DFT results

[DFT (PBEsol)] ScAgIn2 (Fm-3m, #225): arithmetic mean of the Voigt and Reuss shear moduli = 16.73 GPa, Young's modulus (Voigt–Reuss–Hill average) = 46.49 GPa, elastic modulus C11 = 88.26 GPa, elastic modulus C12 = 60.92 GPa, elastic modulus C44 = 19.15 GPa, Hill-averaged Poisson ratio = 0.389
[PET-OMAD-S (machine-learned potential)] trigonal barium disilicide (P-3m1, #164), at 2 GPa: arithmetic mean of the Voigt and Reuss shear moduli = 36.87 GPa, Young's modulus (Voigt–Reuss–Hill average) = 92.14 GPa, elastic modulus C11 = 118.1 GPa, elastic modulus C12 = 41.20 GPa, elastic modulus C13 = 42.62 GPa, elastic modulus C33 = 74.95 GPa
[DFT (PBEsol)] ordered Sc0.25In0.25Al0.5N (P2/m, #10): arithmetic mean of the Voigt and Reuss shear moduli = 149.0 GPa, Young's modulus (Voigt–Reuss–Hill average) = 365.8 GPa, Hill-averaged Poisson ratio = 0.227, polycrystalline longitudinal sound velocity = 8.713 km s⁻¹, aggregate shear-wave velocity VS = 5.176 km s⁻¹
[GFN1-xTB (tight binding)] ordered AlP0.25As0.75 (P-4m2, #115): arithmetic mean of the Voigt and Reuss shear moduli = 30.16 GPa, Young's modulus (Voigt–Reuss–Hill average) = 78.94 GPa, elastic modulus C11 = 116.8 GPa, elastic modulus C12 = 33.45 GPa, elastic modulus C13 = 56.06 GPa, elastic modulus C33 = 94.98 GPa
[PET-OMat-S (machine-learned potential)] SrRuSi3 (I4mm): arithmetic mean of the Voigt and Reuss shear moduli = 46.43 GPa, Young's modulus (Voigt–Reuss–Hill average) = 120.1 GPa, elastic modulus C11 = 141.8 GPa, elastic modulus C12 = 57.69 GPa, elastic modulus C13 = 78.05 GPa, elastic modulus C33 = 169.7 GPa
[PET-OMat-S (machine-learned potential)] TaNb3TiN5 (P3m1, #156): arithmetic mean of the Voigt and Reuss shear moduli = 203.2 GPa, Young's modulus (Voigt–Reuss–Hill average) = 498.9 GPa, elastic modulus C11 = 567.4 GPa, elastic modulus C12 = 169.3 GPa, elastic modulus C13 = 139.0 GPa, elastic modulus C33 = 728.5 GPa
[PET-OMAD-S (machine-learned potential)] Hf3Ta2NbC6 (P-3m1, #164): arithmetic mean of the Voigt and Reuss shear moduli = 166.7 GPa, Young's modulus (Voigt–Reuss–Hill average) = 412.9 GPa, elastic modulus C11 = 473.7 GPa, elastic modulus C12 = 140.4 GPa, elastic modulus C13 = 175.5 GPa, elastic modulus C33 = 437.9 GPa
[MACE-MPA-0 (machine-learned potential)] Zr6RhNi (Pm-3, #200): arithmetic mean of the Voigt and Reuss shear moduli = 9.26 GPa, Young's modulus (Voigt–Reuss–Hill average) = 27.02 GPa, elastic modulus C11 = 147.1 GPa, elastic modulus C12 = 90.67 GPa, elastic modulus C44 = 3.38 GPa, Hill-averaged Poisson ratio = 0.459
[MACE-MPA-0 (machine-learned potential)] CrNi5 (Cmmm, #65): arithmetic mean of the Voigt and Reuss shear moduli = 106.0 GPa, Young's modulus (Voigt–Reuss–Hill average) = 271.7 GPa, Hill-averaged Poisson ratio = 0.282, polycrystalline longitudinal sound velocity = 6.355 km s⁻¹, aggregate shear-wave velocity VS = 3.501 km s⁻¹, elastic Debye temperature θD = 521.4 K
[MACE-MPA-0 (machine-learned potential)] ZnGa2O4 (zinc gallate) (Imma, #74): arithmetic mean of the Voigt and Reuss shear moduli = 72.53 GPa, Young's modulus (Voigt–Reuss–Hill average) = 190.9 GPa, Hill-averaged Poisson ratio = 0.316, polycrystalline longitudinal sound velocity = 6.737 km s⁻¹, aggregate shear-wave velocity VS = 3.493 km s⁻¹, elastic Debye temperature θD = 527.8 K; vs measured: ZnGa2O4 (Fd-3m): Young's modulus = 227 GPa (polycrystal)
[SevenNet-0 (machine-learned potential)] Ru3Zn (Pmmm): arithmetic mean of the Voigt and Reuss shear moduli = 41.50 GPa, Young's modulus (Voigt–Reuss–Hill average) = 117.9 GPa, Hill-averaged Poisson ratio = 0.421, polycrystalline longitudinal sound velocity = 5.263 km s⁻¹, aggregate shear-wave velocity VS = 1.943 km s⁻¹, elastic Debye temperature θD = 273.0 K
[PET-OMAD-S (machine-learned potential)] ordered ScSi0.25Ge0.75 (Cm, #8): arithmetic mean of the Voigt and Reuss shear moduli = 64.56 GPa, Young's modulus (Voigt–Reuss–Hill average) = 158.1 GPa, Γ-point frequency of the computational cell's topmost phonon branch = 340.3 cm-1, energy relative to the composition-weighted average of ScSi and ScGe in their Cmcm forms = 4.560 meV atom⁻¹, Hill-averaged Poisson ratio = 0.224, polycrystalline longitudinal sound velocity = 6.133 km s⁻¹
[DFT (PBEsol)] CsLiZnO2 (I-4m2, #119): arithmetic mean of the Voigt and Reuss shear moduli = 28.23 GPa, Young's modulus (Voigt–Reuss–Hill average) = 72.57 GPa, elastic modulus C11 = 140.6 GPa, elastic modulus C12 = 20.24 GPa, elastic modulus C13 = 27.21 GPa
[PET-MAD-S 1.6 (machine-learned potential)] Cs3NaS (Pm-3m): arithmetic mean of the Voigt and Reuss shear moduli = 3.59 GPa, Young's modulus (Voigt–Reuss–Hill average) = 9.35 GPa, elastic modulus C11 = 19.65 GPa, elastic modulus C12 = 1.98 GPa, elastic modulus C44 = 1.76 GPa, Hill-averaged Poisson ratio = 0.302
[SevenNet-0 (machine-learned potential)] Ca2AlTaO6 (Fm-3m, #225): arithmetic mean of the Voigt and Reuss shear moduli = 96.29 GPa, Young's modulus (Voigt–Reuss–Hill average) = 244.5 GPa, elastic modulus C11 = 306.2 GPa, elastic modulus C12 = 112.2 GPa, elastic modulus C44 = 95.82 GPa, Hill-averaged Poisson ratio = 0.270
[PET-OMAD-S (machine-learned potential)] Ti3W3Si4 (Amm2, #38): arithmetic mean of the Voigt and Reuss shear moduli = 114.3 GPa, Young's modulus (Voigt–Reuss–Hill average) = 287.7 GPa, Hill-averaged Poisson ratio = 0.259, polycrystalline longitudinal sound velocity = 6.116 km s⁻¹, aggregate shear-wave velocity VS = 3.489 km s⁻¹, elastic Debye temperature θD = 475.8 K
[rVV10] CuC2NH2I (P-1, #2): arithmetic mean of the Voigt and Reuss shear moduli = 6.82 GPa, Young's modulus (Voigt–Reuss–Hill average) = 18.26 GPa, Γ-point frequency of the computational cell's topmost phonon branch = 3095 cm-1, Hill-averaged Poisson ratio = 0.339
[DFT (PBEsol)] NbV2Mn3Al6 (Imm2, #44): arithmetic mean of the Voigt and Reuss shear moduli = 61.71 GPa, Young's modulus (Voigt–Reuss–Hill average) = 165.8 GPa, Γ-point frequency of the computational cell's topmost phonon branch = 444.4 cm-1, energy relative to the composition-weighted average of VMnAl2 and NbMnAl2 in their F-43m forms = 4.446 meV atom⁻¹, Hill-averaged Poisson ratio = 0.343, polycrystalline longitudinal sound velocity = 6.841 km s⁻¹
[MACE-MPA-0+D3(BJ) (machine-learned potential)] Zr2S3Se (P-3m1): arithmetic mean of the Voigt and Reuss shear moduli = 23.65 GPa, Young's modulus (Voigt–Reuss–Hill average) = 59.20 GPa, elastic modulus C11 = 141.6 GPa, elastic modulus C12 = 27.79 GPa, elastic modulus C13 = 11.94 GPa, elastic modulus C33 = 39.73 GPa
[PBEsol+D3] Mg3Te2Cl2 (I2_13, #199): arithmetic mean of the Voigt and Reuss shear moduli = 10.93 GPa, Young's modulus (Voigt–Reuss–Hill average) = 30.04 GPa, elastic modulus C11 = 48.49 GPa, elastic modulus C12 = 35.51 GPa, elastic modulus C44 = 15.50 GPa
[PET-OMat-S (machine-learned potential)] TaNi2Al (P4/mmm): arithmetic mean of the Voigt and Reuss shear moduli = 75.85 GPa, Young's modulus (Voigt–Reuss–Hill average) = 199.6 GPa, elastic modulus C11 = 247.1 GPa, elastic modulus C12 = 154.3 GPa, elastic modulus C13 = 144.7 GPa, elastic modulus C33 = 240.8 GPa
[PET-OMat-S (machine-learned potential)] Al3P2As (C222): arithmetic mean of the Voigt and Reuss shear moduli = 44.37 GPa, Young's modulus (Voigt–Reuss–Hill average) = 111.7 GPa, Hill-averaged Poisson ratio = 0.259, empirically estimated Vickers hardness = 6.700 GPa, polycrystalline longitudinal sound velocity = 7.009 km s⁻¹, aggregate shear-wave velocity VS = 3.998 km s⁻¹
[DFT (PBEsol)] BaLaSn2O6 (Fm-3m, #225): arithmetic mean of the Voigt and Reuss shear moduli = 71.94 GPa, Young's modulus (Voigt–Reuss–Hill average) = 182.8 GPa, elastic modulus C11 = 254.4 GPa, elastic modulus C12 = 71.78 GPa, elastic modulus C44 = 61.29 GPa, Hill-averaged Poisson ratio = 0.270
[DFT (PBEsol)] In3AlGa2P5Bi (Cm): arithmetic mean of the Voigt and Reuss shear moduli = 32.89 GPa, Young's modulus (Voigt–Reuss–Hill average) = 84.53 GPa, Γ-point frequency of the computational cell's topmost phonon branch = 405.6 cm-1, energy relative to the composition-weighted average of In3Al3P5Bi and In3Ga3P5Bi in their Cm forms = -9.649 meV atom⁻¹, Hill-averaged Poisson ratio = 0.285, polycrystalline longitudinal sound velocity = 4.698 km s⁻¹